Calculated properties

We ran PBE+D3(BJ) on ordered AlSe0.125S0.875 (space group P3m1) (at 0.5 GPa) and found that its V/N is 21.5 Å3/atom.

We ran DFT-PBE on C4Ge2Si5Sn (space group P3m1) (+3% biaxial strain in the (10-10) plane) and found that its V/N is 15.2 Å3/atom.

We ran rigid-ion Morse (force field) on ordered Ge0.5Si0.5O2 (space group Pnc2) and found that its V/N is 9.1 Å3/atom.

We ran DFT-PBE on BaNb2O6Sr (space group P4/mmm) and found that its V/N is 13.7 Å3/atom.

In experiments on unstrained B2LuOs3 (P6/mmm), the volume is 13.16 Å³/atom (diffraction). When B2LuOs3 (space group P6/mmm) (-1.6% biaxial strain in the (10-10) plane) is calculated with DFT-PBE, the V/N is 13.0 Å3/atom.

When CaHgMg2O4 (space group R3m) is calculated with SevenNet-l3i5 (machine-learned potential), the V/N is 12.1 Å3/atom.

When SrLa2SnO6 (space group P21/c) (at 6 GPa) is calculated with SevenNet-0 (machine-learned potential), the V/N is 15.0 Å3/atom.

We ran MACE-MPA-0 (machine-learned potential) on AgH3Mg2O (space group P4/mmm) and found that its V/N is 11.7 Å3/atom.